First-principles data

Pb4As2ClBr in P2/m; PBEsol; atomic volume 29.0 Å^3/atom
ordered In<sub>0.5</sub>Al<sub>0.25</sub>Ga<sub>0.25</sub>P<sub>0.25</sub>As<sub>0.75</sub> in Cm; DD-RSH-CAM; calculated band-gap energy 1.31 eV
Ag<sub>2</sub>ZnSiSeS<sub>3</sub> in P1; r2SCAN; average ε<sub>∞</sub> 6.160; n<sub>∞</sub> (orientational average) 2.482
PtPd<sub>2</sub>Al in Fmmm; PBEsol; mean density of states in a window of roughly ±0.4 eV centred on E<sub>F</sub> 0.583 states/eV per atom; modulus of rigidity (Hill average) 49.50 GPa; modulus of elasticity (Hill average) 137.4 GPa; ν (Hill average) 0.388; aggregate compressional wave velocity V<sub>P</sub> 4.636 km s⁻¹; polycrystalline transverse sound velocity 1.986 km s⁻¹
LaAg<sub>5</sub> in P6/mmm; PET-OMat-S (machine-learned potential); formation enthalpy -0.18 eV/atom
CaCdCu<sub>4</sub>O<sub>6</sub> in Pmm2; PBEsol; atomic volume 11.9 Å^3/atom
Ti<sub>3</sub>N<sub>4</sub> in Pnma; HSE12; atomic volume 9.8 Å^3/atom
Sc<sub>2</sub>Se in P4/nmm, fixed Sc<sub>2</sub>S cell; PBEsol; average nearest-neighbor distance ⟨d<sub>NN</sub>⟩ 2.653 Å; mean bond length between the Se site and its 6 nearest neighbours 2.684 Å
AlPS4 in I-4; r2SCAN+D3(BJ); atomic volume 21.9 Å^3/atom [experimental value: AlPS4 (P222): volume = 23.99 Å³/atom (diffraction)]
ZrFe<sub>2</sub>Ga in Fm-3m, fixed TiFe<sub>2</sub>Ga cell; r2SCAN (remark: doubtful: a control may not isolate what it is meant to, or may not be quite as described); magnetic moment 0.23 μB/atom
Hf2TiAg in P4/mmm; r2SCAN+rVV10; mean density of states in a window of roughly ±0.2 eV centred on E<sub>F</sub> 0.836 states/eV per atom; average Fermi velocity 2.713 10⁵ m/s
LiHf<sub>2</sub>N<sub>3</sub> in P-3m1; evGW0@PBEsol; calculated band-gap energy 2.82 eV
GaVO<sub>4</sub> in I-4, at 4 GPa; HSE06; minimum optical phonon frequency ω<sub>min</sub> at the Γ point (imaginary modes negative) 136.1 cm^-1
HfTa<sub>2</sub>Mo in P4/mmm; PBEsol; Debye characteristic temperature from elastic data 214.2 K
Au<sub>3</sub>Sn<sub>4</sub> in C2/m; HSE06; bulk modulus K 77 GPa
ordered Sr<sub>0.5</sub>Ca<sub>0.5</sub>La<sub>2</sub>InN in I4/mmm; PBEsol; atomic volume 25.8 Å^3/atom
VRuGe in P-6m2; HSE06; calculated band-gap energy 0.00 eV
ordered Cd<sub>0.5</sub>Mg<sub>0.5</sub>Te in P4/mmm; r2SCAN; density 5.944 g/cm3; average nearest-neighbor distance ⟨d<sub>NN</sub>⟩ 3.013 Å; lattice constant a 4.261 Å; unit cell dimension c 6.031 Å; mean bond length between the Te site and its 6 nearest neighbours 3.014 Å
Ba<sub>4</sub>SbCl<sub>5</sub> in Immm, fixed Ba<sub>4</sub>AsCl<sub>5</sub> cell; r2SCAN; average nearest-neighbor distance ⟨d<sub>NN</sub>⟩ 3.145 Å; mean bond length between the Sb site and its 6 nearest neighbours 3.353 Å
SrMg<sub>3</sub>Ge<sub>2</sub> in Pn-3m; PET-OMAD-S (machine-learned potential); modulus of rigidity (Hill average) 18.43 GPa; modulus of elasticity (Hill average) 48.01 GPa; maximum zone-centre vibrational frequency of the computational cell 240.7 cm^-1; ΔE<sub>mix</sub> vs. Fm-3m Mg<sub>2</sub>Ge and Fm-3m Sr<sub>2</sub>Ge 134.0 meV per atom; ν (Hill average) 0.302; aggregate compressional wave velocity V<sub>P</sub> 4.455 km s⁻¹
AlBN2 in P-4m2; PET-MAD-S 1.6 (machine-learned potential); minimum optical phonon frequency ω<sub>min</sub> at the Γ point (imaginary modes negative) 447.6 cm^-1; average lattice thermal conductivity at 300 K 104.2 W m⁻¹ K⁻¹; lattice contribution to the thermal conductivity normal to the c axis at 300 K 115.5 W m⁻¹ K⁻¹; c-axis κ<sub>lat</sub> at 300 K 81.64 W m⁻¹ K⁻¹; average lattice thermal conductivity of the isotopically pure crystal at 300 K 106.7 W m⁻¹ K⁻¹
Sb<sub>2</sub>S<sub>2</sub>Te in R-3m, biaxial ε<sub>∥</sub> = +1.5%, (0001) plane; rev-vdW-DF2; atomic volume 27.2 Å^3/atom
HfPd<sub>2</sub> in P6/mmm; HISS (remark: without LO-TO splitting); highest optical phonon frequency at Γ 224 cm^-1
ordered AlP<sub>0.5</sub>Sb<sub>0.5</sub> in R3m; LDA; atomic volume 24.0 Å^3/atom